First-principles data

Os [P63/mmc] (-0.8% biaxial strain in the (0001) plane) was studied in DFT-PBEsol, where its lattice constant a equals 2.706 Å, its lattice constant c equals 4.325 Å, its density equals 23.03 g/cm³, its mean distance to the nearest neighbour equals 2.668 Å, its shortest distance from Os to its first shell of neighbours equals 2.668 Å and its longest distance from Os to its first shell of neighbours equals 2.706 Å. When unstrained Os (hcp, P63/mmc) is measured, the density is 22.6 g/cm³ (293 K). When unstrained Os (hexagonal, P63/mmc) is measured, a = 2.74 Å. B2 CuPd [Pm-3m, No. 221] (at 20 GPa) was studied in DFT-PBEsol, where its lattice constant a equals 2.877 Å, its density equals 11.85 g/cm³, its mean distance to the nearest neighbour equals 2.492 Å, its shortest distance from Cu to its first shell of neighbours equals 2.492 Å, its longest distance from Cu to its first shell of neighbours equals 2.492 Å and its change in volume equals -8.264 %. Experimentally, CuPd (Pm-3m) at ambient pressure has a = 2.988 Å.